WSe$_{2}$ (space group P$\bar{6}$m2, No. 187), +1.8% shear strain between [11-20] and [1-100] by mTASK → hole effective mass (harmonic mean over directions) 0.904 m_0; vs expt.: WSe2 (1H monolayer, P63/mmc): hole mass 0.4 m_e (monolayer, doped, scanning SET compressibility)
TiZrO$_{4}$ (space group P2/c, No. 13), -3% biaxial strain in the (010) plane, other dimensions held by DFT (r2SCAN) → hole effective mass (harmonic mean over directions) 1.643 m_0, elastic strain energy 39.41 meV atom⁻¹, mean in-plane stress σ$_{∥}$ (positive = tensile) -20.47 GPa
HgZn2Cd2STe4 (space group P1), P1 order with 56% unlike pairs by DFT (PBEsol) → hole effective mass (harmonic mean over directions) 0.141 m_0, total-energy difference E − E(ordered C2) 3.756 meV atom⁻¹
C$_{28}$H$_{16}$N$_{2}$ (space group C2/c, No. 15), +1.2% shear strain between [010] and [001] by DFT (LDA) (remark: doubtful) → hole effective mass (harmonic mean over directions) 5.197 m_0
zinc-blende BeSe (space group F-43m), -1% biaxial strain in the (111) plane by TASK → hole effective mass (harmonic mean over directions) 0.381 m_0
Ag3AsSe3 (space group R3c), +0.75% biaxial strain in the (0001) plane by mBJ → hole effective mass (harmonic mean over directions) 0.467 m_0
In2Al5As6P (space group R3m) by DFT (r2SCAN) → hole effective mass (harmonic mean over directions) 0.296 m_0
RaSb$_{2}$O$_{6}$ (space group P$\bar{3}$1m, No. 162) by DFT (PBEsol) → hole effective mass (harmonic mean over directions) 2.056 m_0
Mg2Zn3SSe4 (space group R3m) by DFT (r2SCAN) → hole effective mass (harmonic mean over directions) 0.435 m_0
MgCdZnSe3 (space group P63mc), at 1.5 GPa by PBEsol+U → hole effective mass (harmonic mean over directions) 0.350 m_0
SnHf$_{2}$GeO$_{8}$ (space group I$\bar{4}$m2, No. 119), +1.5% shear strain between [110] and [001] by DFT (PBEsol) (remark: doubtful) → hole effective mass (harmonic mean over directions) 1.606 m_0
ZnCu$_{2}$GeS$_{4}$ (space group Ama2, No. 40) by DFT (PBEsol) → hole effective mass (harmonic mean over directions) 0.267 m_0, total-energy difference E − E(ordered I$\bar{4}$2m) 3.537 meV atom⁻¹